Simulation summary

Ag2CdTiTe4 (I-42m) by r2SCAN → lowest optical phonon at the zone centre (negative if imaginary) 31.15 cm⁻¹
NiAs-type BaO (P63/mmc), +2.4% uniaxial strain along [1-100] by WC → energy relative to the unstrained cell 2.865 meV/atom, uniaxial stress, positive in tension 1.893 GPa
lutetium gallium selenide LuGaSe2 (R-3m, #166) by r2SCAN → mean electron mass 0.54 electron masses
ordered In0.2Al0.8P0.2Sb0.8 (I-4, #82) by PBEsol → bulk modulus 57 GPa
ytterbium ruthenium silicide YbRu2Si2 (I4/mmm, #139) by MACE-MPA-0 (machine-learned potential) (remark: without LO-TO splitting) → top optical phonon 376 cm⁻¹
thortveitite (Sc2Si2O7) (C2/m) by HSE06 → calculated band gap 6.4 eV
Ti6IrBi intermetallic (Pm-3, #200), +1% biaxial strain in the (001) plane by PBEsol → volume 17 Å³ per atom
ordered Ga0.4Al0.6As (R3m, #160) by r2SCAN → mean electron mass 0.10 electron masses
WFe4 intermetallic (Fmmm, #69) by EAM (force field) → highest zone-centre vibration of the computed cell 306.2 cm⁻¹
GeS2 (P42/nmc) by r²SCAN+D3(BJ) → lowest optical phonon at the zone centre (negative if imaginary) 26.35 cm⁻¹, mean lattice thermal conductivity at 300 K 26.07 W/(m K), lattice thermal conductivity across the c axis at 300 K 38.50 W/(m K), lattice thermal conductivity along the c axis at 300 K 1.223 W/(m K), mean lattice thermal conductivity at 300 K with a single isotope of each element 27.63 W/(m K)
La6AsP3Se2 (C2, #5), +0.8% biaxial strain in the (100) plane by PET-OMat-S (machine-learned potential) → lowest optical phonon at the zone centre (negative if imaginary) 85.19 cm⁻¹
calcium yttrium scandium telluride Ca4YScTe6 (C2/m, #12) by r2SCAN → density 4.832 g/cm³, mean distance to the nearest neighbour 3.069 Å, lattice constant a 7.629 Å, lattice constant b 13.29 Å, lattice constant c 7.629 Å, β of the conventional cell 109.7 °
Rb6OPo2 (P-3m1, #164) by PET-MAD-S 1.6 (machine-learned potential) (remark: without LO-TO splitting) → top optical phonon 265 cm⁻¹
platinum boride Pt2B (P6_3/mmc, #194), +2.25% shear strain between [0001] and [11-20] by PBEsol → density of states within about 0.2 eV of the Fermi level 0.579 states/eV per atom, energy relative to the unstrained cell -0.070 meV/atom, shear stress -0.017 GPa
Nb2Cu3 intermetallic (Immm, #71) by vdW-DF2 → energy of formation 0.1 eV per atom
Ga3AlPBiAs2 (Pm, #6) by BEEF-vdW → energy of formation -0.3 eV per atom
ordered Ga0.8Al0.2Sb (Imm2, #44), +2.25% shear strain between [001] and [010] by r2SCAN (remark: without LO-TO splitting) → top optical phonon 319 cm⁻¹
Sr2TiNbO6 (I4/m) by PBEsol+DMFT → largest lasting moment of a d shell in the paramagnet 0.146 μB, largest instantaneous moment of a d shell 1.433 μB, mass enhancement of the quasiparticles 1.233
CaSiTeO6 (P-6c2), +1.5% uniaxial strain along [0001] by HSE06 → calculated smallest direct gap 5.636 eV
AlSiS (R-3m) by HSE06 → calculated smallest direct gap 2.191 eV
CdZn2HgSTe3 (Amm2) by Stillinger-Weber (force field) → transverse speed of sound in a polycrystal 1.868 km/s, elastic Debye temperature 204.0 K
Tl5P3S3 (Pmm2) by PBEsol → energy of formation 0.1 eV per atom
rutile GeO2 (P4_2/mnm, #136), +1.6% uniaxial strain along [001] by r2SCAN → volume 9 Å³ per atom [expt.: unstrained GeO2 (P42/mnm): volume = 9.21 Å³/atom (diffraction)]
Ga4AlN5 (I-4m2) by r2SCAN → volume 11 Å³ per atom
HfPtGa intermetallic (P-6m2, #187) by PET-OMat-S (machine-learned potential) → shear modulus (Hill average) 45.78 GPa, Young's modulus (Hill average) 123.3 GPa, elastic constant C11 257.6 GPa, elastic constant C12 155.1 GPa, elastic constant C13 102.9 GPa, elastic constant C33 118.4 GPa
magnesium zinc selenide Mg5ZnSe6 (Cm, #8) by HSE06 → calculated band gap 3.3 eV
CuGaC4N4 (P-43m, #215) by PBEsol → lowest optical phonon at the zone centre (negative if imaginary) 71.03 cm⁻¹, mean electronic relative permittivity 2.904, long-wavelength refractive index (mean over directions) 1.704, birefringence (extraordinary less ordinary index) 0.000
lithium niobium oxide LiNbO3 (P-1, #2) by PBEsol → calculated band gap 3.6 eV [expt.: LiNbO3 (trigonal, R3c): band gap = 4.2 eV (single crystal)]
cesium silver aluminum fluoride CsAgAlF6 (C2, #5) by v2-sregTM → density of states within about 0.2 eV of the Fermi level 0.637 states/eV per atom
dhcp Pd (P6_3/mmc, #194) by PBEsol+DMFT → largest lasting moment of a d shell in the paramagnet 0.139 μB, largest instantaneous moment of a d shell 0.738 μB, mass enhancement of the quasiparticles 1.299
CuAgZnSiSTe3 (P1, #1), +1.6% biaxial strain in the (001) plane, other dimensions held by HSE06 → mean distance to the nearest neighbour 2.428 Å, shortest distance from Ag to its first shell of neighbours 2.565 Å, longest distance from Ag to its first shell of neighbours 2.798 Å
Rb2K2OBr2 (I4/mmm) by LC-ωPBE → calculated band gap 7.4 eV